Crystal, Symmetry, System, Functional, Remark, Result, lab value
O4RuTi, I41md, -, DFT (r2SCAN), -, transport spin polarization for the optimal current direction 16 %; largest altermagnetic band splitting 0.66 eV; average AM spin splitting 0.215 eV; energy gain of the most stable altermagnetic configuration over the lowest non-altermagnetic one 63.0 meV per magnetic atom, -
YPtSi, Pnma, -, DFT (r2SCAN), -, D_calc 9.27 g cm⁻³; cohesive energy of the solid 6.11 eV atom⁻¹; density of states at the Fermi level 0.405 per eV per atom, -
AsIrMn, Pnma, -, DFT (r2SCAN), -, D_calc 11.57 g cm⁻³; cohesive energy of the solid 4.73 eV atom⁻¹; density of states at the Fermi level 0.44 per eV per atom, -
monoclinic O3V2, -, -, r²SCAN+U, -, max. atomic moment 1.46 Bohr magnetons; magnetic polarization J 0.00 T; energy gain of the FM state over the most stable alternative spin configuration -22 meV per magnetic atom, "ordered moment = 1.2 μB (monoclinic, for V, neutron diffraction)"
Co3Nb3Sb4, I-43d, -, r²SCAN+rVV10, -, average volume per atom 17.1 Å3/atom, -
AgBS3, Cc, -, r²SCANh, -, computed minimum direct energy gap 2.55 eV; D_calc 3.55 g cm⁻³; formation energy with respect to competing phases 30 meV per atom, -
scheelite-type KTcO4, I41/a, -, DFT (r2SCAN), -, D_calc 3.31 g cm⁻³; formation energy with respect to competing phases -157 meV per atom; cohesive energy of the solid 4.93 eV atom⁻¹, -
AgCdNaSe2, P3m1, -, hybrid DFT (HSE06), -, computed band gap 0.74 eV, -
Cs2Pb3S4, Ibam, -, hybrid DFT (HSE06), -, computed minimum direct energy gap 1.86 eV, -
MnNiO3, R3c, -, r²SCAN+U, -, D_calc 5.72 g cm⁻³, -
Hf2Pd, I4/mmm, -, DFT (r2SCAN), -, D_calc 13.31 g cm⁻³; formation energy with respect to competing phases -46 meV per atom; cohesive energy of the solid 6.12 eV atom⁻¹; density of states at the Fermi level 0.58 per eV per atom, -
AgBi2K5, R-3m, -, hybrid DFT (HSE06), -, computed minimum direct energy gap 0.97 eV, -
GdPdCd, P-62m, -, DFT-PBE, -, D_calc 9.25 g cm⁻³; formation energy with respect to competing phases -7 meV per atom; cohesive energy of the solid 3.40 eV atom⁻¹; density of states at the Fermi level 0.90 per eV per atom, -
1T-Li2MnO2, -, compare: mixture, PBE against the same mixture, -, E(compound) − E(competing-phase mixture) in DFT-PBE 153 meV per atom, -
F6K2Ti, P63mc, -, hybrid DFT (HSE06), -, magnetic moment 0.00 μB per atom, -
CsPS4Sr, P21/m, -, DFT-PBE, -, D_calc 2.98 g cm⁻³; cohesive energy of the solid 3.79 eV atom⁻¹, -
RbS4TbZn2, P-3m1, -, r²SCAN+rVV10, -, average volume per atom 23.2 Å3/atom, -
Cs2AgGaF6, Fm-3m, -, hybrid DFT (HSE06), -, computed minimum direct energy gap 4.86 eV, -
Re2MnNiSi2, Ama2, -, DFT (r2SCAN), -, elastic shear modulus 150 GPa; Young modulus 385 GPa, -
Ni3Sc2Si5, Ibam, -, DFT (r2SCAN), -, enthalpy of formation -0.73 eV atom⁻¹, -
C2CaO3Tm4, R-3m, "U: 5, valence: 3", "r²SCAN+U, with Tm³⁺ and U = 5 eV", -, highest filled 4f level in r2SCAN+U -4.3 eV; position of the lowest unoccupied 4f level (r2SCAN+U) 2.1 eV, -
CoPd2Be3, P4/mmm, -, DFT (r2SCAN), -, average volume per atom 10.2 Å3/atom, -
Li2WAl, P4/nmm, -, DFT (r2SCAN), -, elastic shear modulus 28 GPa; Young modulus 67 GPa, -
AuCs3O2, P42/mnm, -, r²SCAN+rVV10, -, average volume per atom 28.1 Å3/atom, AuCs3O2 (P21/c): volume = 28.83 Å³/atom (diffraction)
ordered TeI0.5Br0.5, Cm, -, r²SCAN+rVV10, -, D_calc 5.15 g cm⁻³; cohesive energy of the solid 2.10 eV atom⁻¹, -
BaCrCsF6, F-43m, -, r²SCAN+U, -, enthalpy of formation -3.46 eV atom⁻¹, -
AsGeLi2, P-3m1, -, DFT (r2SCAN), -, enthalpy of formation -0.53 eV atom⁻¹, -
H2LiO4P, C2, -, r²SCAN+rVV10, -, enthalpy of formation -1.95 eV atom⁻¹, H2LiO4P (Pna21): formation enthalpy = -1586.6 kJ/mol (298 K)
NdTl, Cmcm, -, DFT-PBE, 4f moments left out, magnetic moment 0.00 μB per atom, -
Cl6GdLiRb2, Fm-3m, -, DFT-PBE, -, magnetic moment 0.70 μB per atom, -
FeSiTh, I41md, -, DFT-PBE, -, average volume per atom 19.6 Å3/atom, -
AgNiMn3O8, R-3m, -, r²SCAN+U, -, computed band gap 0.00 eV, -